DFT results

Measurements on GeSb2Te4 (R-3m) find a formation enthalpy of -79.14 kJ/mol (layered tetradymite-like, 298 K, silver-saturated, extrapolated from 455-505 K, EMF of galvanic cells). When hexagonal GST-124 is calculated with r2SCAN+D4, the formation energy from the elements is -0.10 eV per atom.

When Mn6ZnB6 (Cmmm, No. 65) is calculated with PBEsol, the formation energy from the elements is -0.44 eV per atom.

We ran r2SCAN on GaZrTaO6 (P321, No. 150) and found that its formation energy from the elements is -3.00 eV per atom.

We ran r2SCAN on Nb11Pd9Te4 (C2/m, No. 12) and found that its formation energy from the elements is -0.30 eV per atom.

When ordered Na0.4Li1.6O (C2/m, No. 12) is calculated with r2SCAN, the formation energy from the elements is -1.78 eV per atom.

When YThAsO2 (C2/m, No. 12) is calculated with r2SCAN+rVV10, the formation energy from the elements is -3.16 eV per atom.

We ran r2SCAN on Co2AlGe (Fm-3m, No. 225) and found that its formation energy from the elements is -0.27 eV per atom.

We ran r2SCAN+rVV10 on ordered In0.75Ga0.25N (Cm, No. 8) and found that its formation energy from the elements is -0.24 eV per atom.

We ran r2SCAN on In6W2TeO18 (P321) and found that its formation energy from the elements is -1.90 eV per atom.

We ran r2SCAN+rVV10 on Gd2GeO5 (P21/c, No. 14) and found that its formation energy from the elements is -3.15 eV per atom.

In experiments on N2O5 (P63/mmc), the formation enthalpy is -43.1 kJ/mol (at 298 K). We ran r2SCAN+rVV10 on nitronium nitrate (nitrogen(V) oxide) (P63/mmc, No. 194) and found that its formation energy from the elements is -0.18 eV per atom.

We ran OFR2 on C49 hafnium disilicide (Cmcm, No. 63) and found that its formation energy from the elements is -0.54 eV per atom.